First-principles data

Formula, Space group, Case, Theory, Volume [Å³ per atom], expt.
HfWTaC3, P-3m1, at 15 GPa, PBE, 11, -
MgIn, P4/mmm, +2% biaxial strain in the (110) plane, AM05, 23, unstrained MgIn (P4/mmm): volume = 23.03 Å³/atom (diffraction)
β-TaNO, P21/c, -, MACE-MPA-0 (machine-learned potential), 11, volume = 10.76 Å³/atom (diffraction)
Sn3Pb2Si, Cm, -, r2SCAN, 34, -
wolframite-type ScTaO4, P2/c, -, PBE, 12, -
BaMnAsCl, Cm, +3.6% biaxial strain in the (001) plane, rev-vdW-DF2, 30, -
Ti3Ni4, R-3, -, PET-OMat-S (machine-learned potential), 13, volume = 13.23 Å³/atom (diffraction)
B2AsSb, R3m, [0001] axis strained uniaxially by +1%, PBEsol, 16, -